formula & space group & case & lab value & theory & remark & volume [Å³ per atom] \\
\hline
In₃NAs₂ & No. 156 & at 1 GPa & - & MACE-MPA-0 (machine-learned potential) & - & 24.2 \\
MoIrAu & No. 11 & - & - & MACE-MPA-0 (machine-learned potential) & - & 15.7 \\
ScMgAg2Au3 & C2 & - & - & DFT (PBEsol) & - & 18.0 \\
AgSnTlS₃ & No. 63 & - & - & DFT (PBEsol) & - & 22.5 \\
Zr₅MoSi₄ & No. 83 & - & - & DFT (PBEsol) & - & 17.5 \\
ordered ZnS₀.₅Se₀.₂₅Te₀.₂₅ & No. 156 & -1% uniaxial strain along [0001] & - & DFT (PBEsol) & - & 21.9 \\
BaAg₂SnSe₃Te & No. 1 & -2% biaxial strain in the (001) plane & - & hybrid DFT (HSE06) & - & 29.6 \\
WMoSSe2Te & P3m1 & -1% biaxial strain in the (0001) plane & - & r2SCAN+D3(BJ) & - & 20.6 \\
ordered In₀.₅Ga₀.₅Se₀.₂₅Te₀.₇₅ & No. 160 & - & - & DFT (r2SCAN) & - & 26.8 \\
HfTiS4 & P-3m1 & - & - & rVV10 & - & 21.2 \\
CaPbSeS & No. 99 & - & - & hybrid DFT (HSE06) & - & 26.5 \\
CH4N2S & P21/c & - & volume 11.88 Å³/atom (diffraction) & MACE-MPA-0+D3(BJ) (machine-learned potential) & - & 11.6 \\
PdTl₂F₆ & No. 164 & - & - & BEEF-vdW & - & 18.6 \\
In₂Se₅ & No. 9 & - & - & rev-vdW-DF2 & - & 27.6 \\
CaSb₄ & No. 14 & - & - & DFT (LDA) & doubtful: it relaxed to a cell whose proportions differ from the given one's by over 8% & 33.3 \\
TiMn4Al & F-43m & -4.5% biaxial strain in the (111) plane & - & DFT (PBEsol) & - & 11.5 \\
V₂FeCo₃ & No. 5 & +3% biaxial strain in the (001) plane & - & DFT (PBEsol) & - & 11.4 \\
CrCo₂ & No. 63 & -2% biaxial strain in the (001) plane & - & DFT (r2SCAN) & - & 10.0 \\
Ta₂Mo₅ & No. 12 & - & - & PET-OMAD-S (machine-learned potential) & - & 15.9 \\
Be4FeSi & F-43m & - & - & LAK & - & 8.3 \\
C38H52N2Te2 & P-1 & - & - & r2SCAN+D3(BJ) & - & 8.9 \\
ZnZrF₆ & No. 163 & - & - & SevenNet-l3i5 (machine-learned potential) & - & 15.0 \\
InBi & P-6m2 & -1% uniaxial strain along [0001] & unstrained InBi (P4/nmm): volume 29.88 Å³/atom (diffraction) & DFT (PBEsol) & - & 28.5 \\
B2 CaHg & - & - & - & rSCAN & - & 26.9 \\